Simulation summary

crystal  space group  system  measured  theory  remark  result
trigonal WHfS3Se  P3m1, no. 156  -  -  LDA  -  DOS within ~0.2 eV of E_F 0.165 states/eV per atom
tetragonal CuAgCl2  P-4m2, no. 115  at 1 GPa  -  PBEsol  -  theoretical minimum direct energy gap 0.300 eV
hexagonal CdIn2HfO6  P-6m2, no. 187  -  -  MACE-MPA-0 (machine-learned potential)  -  elastic stiffness coefficient c11 154.7 GPa; elastic stiffness coefficient c12 200.8 GPa; elastic stiffness coefficient c13 49.78 GPa; elastic stiffness coefficient c33 70.07 GPa; elastic stiffness coefficient c44 29.90 GPa
rhombohedral Cd2Zn3S3Se2  R3m, no. 160  +1.6% (0001) biaxial strain, out-of-plane dimension fixed  -  WC  -  hole effective mass (harmonic mean over directions) 0.325 mₑ
trigonal ZnSnPbBr6  P312, no. 149  at 8 GPa  -  HSE06@PBE  -  theoretical E_g 1.29 eV
cubic Ti3Sb  -  -1% axial strain in the [110] direction  unstrained Ti3Sb (Pm-3n): volume 17.76 Å³/atom (diffraction)  PBE  -  volume per atom 17.8 Å³/atom
orthorhombic germania  C222_1, no. 20  -  GeO2 (α, tetragonal, P42/mnm): density 6.239 g/cm³ (293 K)  PBEsol  -  density ρ 3.548 g cm⁻³; ⟨d_NN⟩ 1.739 angstrom; unit-cell edge length a 5.033 angstrom; unit cell dimension b 9.019 angstrom; cell length c 8.629 angstrom; mean distance between the germanium site and the 4 closest atoms 1.747 angstrom
Al3AsSb2  Imm2  -  -  PBE+D3  doubtful  electron band mass 0.09 mₑ
HfTiS4  -  sheet  -  optB86b-vdW  -  hole effective mass (harmonic mean over directions) 0.195 mₑ
CsCl-type InLa  Pm-3m  -  -  r2SCAN  -  DOS within ~0.2 eV of E_F 0.468 states/eV per atom; average v_F 4.165 10⁵ m/s; modulus of rigidity (Hill average) 22.13 GPa; aggregate Young's modulus Y (VRH) 58.03 GPa; elastic stiffness coefficient c11 63.12 GPa; elastic stiffness coefficient c12 45.25 GPa
orthorhombic bromine trifluoride  Cmc2_1, no. 36  -0.5% (001) biaxial strain  -  vdW-DF-C09  doubtful: it relaxed to a cell whose proportions differ from the given one's by over 8%  hole effective mass (harmonic mean over directions) 1.607 mₑ; strain energy 0.067 meV per atom; direction-averaged in-plane stress σ_ip (positive for tension) -0.143 GPa
WCr3O8  Cmmm  -0.8% biaxial strain in the (001) plane  -  MACE-MPA-0 (machine-learned potential)  -  volume per atom 10.6 Å³/atom
Al2ScInN4  I-4m2  -  -  PBE0  -  theoretical minimum direct energy gap 4.129 eV
cubic ordered InP0.5As0.5  F-43m, no. 216  -2.4% (001) biaxial strain  -  LDA  -  theoretical E_g 0.00 eV
orthorhombic HfPdSi  Pnma, no. 62  -  -  PBEsol  -  heat of formation -1.03 eV/atom
orthorhombic Re3Ru5  Pmm2, no. 25  -  -  r2SCAN  -  DOS within ~0.2 eV of E_F 0.707 states/eV per atom
Hf2Co12P7  P-6  no spin  -  LDA  doubtful  DOS within ~0.4 eV of E_F 0.834 states/eV per atom
orthorhombic iron(II) sulfate  Cmcm, no. 63  at the lattice parameters of FeSeO4  -  HSE06  -  theoretical E_g 0.00 eV
cubic Pd3Hg  Pm-3m, no. 221  -  -  revPBE  -  volume per atom 17.0 Å³/atom
rhombohedral ordered AlP0.6As0.4  R3m, no. 160  -  -  PET-OMat-S (machine-learned potential)  -  modulus of rigidity (Hill average) 43.43 GPa; aggregate Young's modulus Y (VRH) 109.3 GPa; elastic stiffness coefficient c11 141.3 GPa; elastic stiffness coefficient c12 47.18 GPa; elastic stiffness coefficient c13 37.84 GPa; elastic stiffness coefficient c33 151.0 GPa
orthorhombic BaSrZr2O6  Imm2, no. 44  at 16 GPa  -  LDA  -  electron band mass 0.61 mₑ
B2 PtAl  Pm-3m  +1.5% biaxial strain in the (001) plane  -  PBE  -  DOS within ~0.2 eV of E_F 0.351 states/eV per atom; strain energy 1.807 meV per atom; direction-averaged in-plane stress σ_ip (positive for tension) 0.248 GPa
tetragonal SrNi2As2  I4/mmm, no. 139  -  -  PBE  -  volume per atom 18.4 Å³/atom
orthorhombic Pb2FeNbO6  Pmm2, no. 25  (010)-layered antiferromagnetic order  PbFe0.5Nb0.5O3 (alloy, rhombohedral perovskite, R3): ordered moment 0.8 μB (polycrystal, for Fe, 77 K, neutron diffraction)  PBEsol  -  largest on-site spin moment 3.876 μB
trigonal Mg3MnZn2O6  P3m1, no. 156  ordered, space group P3m1, 12% unlike pairs  -  PBEsol  -  heat of formation -2.01 eV/atom
cubic NbMoCo4  F-43m, no. 216  -  -  rSCAN  -  DOS within ~0.2 eV of E_F 1.694 states/eV per atom
trigonal Cs2AgCrCl6  P-3m1, no. 164  -  -  LDA  -  net magnetic moment μ 0.30 μB/atom
HfZrN2  P-6m2  -  -  r2SCAN  doubtful  average v_F 4.775 10⁵ m/s
trigonal RbCsGeF6  P3m1, no. 156  -  -  SevenNet-l3i5 (machine-learned potential)  -  bulk elastic modulus 13 GPa
L10 TiGa  P4/mmm, no. 123  +0.8% (001) biaxial strain  -  SevenNet-0 (machine-learned potential)  -  lowest ω_opt(Γ) (< 0 if imaginary) 163.8 cm-1
chalcopyrite CuAlS2  I-42d  +2% uniaxial strain along [100]  unstrained CuAlS2 (I-42d): hole mass 1.1 m_e (single crystal, heavy holes, topmost valence band V1, from exciton translation mass 1.0-1.3, exciton reflectivity analysis)  GLLB-SC  -  hole effective mass (harmonic mean over directions) 0.758 mₑ
NbP  I41md  -2% biaxial strain in the (110) plane  -  PBEsol  -  out-of-plane strain normal to (110) 0.894 %